InFe3O6 (R3, #146) by revPBE => magnetic moment 0.50 μB per atom
cubic perovskite lanthanum manganite, at p = 6 GPa by PBE => magnetic moment 0.72 μB per atom
NiCoIn (P63/mmc, #194) by PBEsol => magnetic moment 0.29 μB per atom
Heusler MnPt2Al (Fm-3m, #225), constrained to the MnAu2Al lattice by LDA => magnetic moment 1.05 μB per atom
Ru7Pt (Im-3m, #229) by PBE => magnetic moment 0.59 μB per atom
L12 Ni3Fe (Pm-3m, #221) by PBEsol => magnetic moment 1.19 μB per atom; vs measured: saturation moment per atom = 1.183 μB (magnetic induction)
Nb4CrN5 (C2/m, #12) by HSE06 => magnetic moment 0.23 μB per atom
MgLa2Ni2 (P4/mbm, #127) by PBE => magnetic moment 0.00 μB per atom
Hg2NiNb2O8 (C2/c, #15) by r2SCAN => magnetic moment 0.15 μB per atom
Re3Mn3In2C2 (Pmmm, #47) by r2SCAN (remark: not the ground state) => magnetic moment 0.94 μB per atom
cobalt metastannate (R-3, #148) by rev-vdW-DF2 (remark: not the ground state) => magnetic moment 0.00 μB per atom
bismuth ferrite (R3c, #161), spins antiparallel between neighbouring (0001) planes by AM05 => magnetic moment 0.00 μB per atom; vs measured: BiFeO3 (perovskite): saturation moment per atom = 0.01 μB (in a saturating field, 5 K, weak ferromagnetism of canted antiferromagnet, epitaxial film, SQUID magnetometry)
Ba3TaTi2O9 (P4/mmm, #123) by PBEsol => magnetic moment 0.00 μB per atom
La2FeAlO6 (P4/mmm, #123) by LDA (remark: doubtful) => magnetic moment 0.23 μB per atom
Sr5Cr5O14 (P-3m1, #164) by PBE+U => magnetic moment 0.00 μB per atom
Rh4CoAl3 (P3m1, #156) by PBEsol => magnetic moment 0.12 μB per atom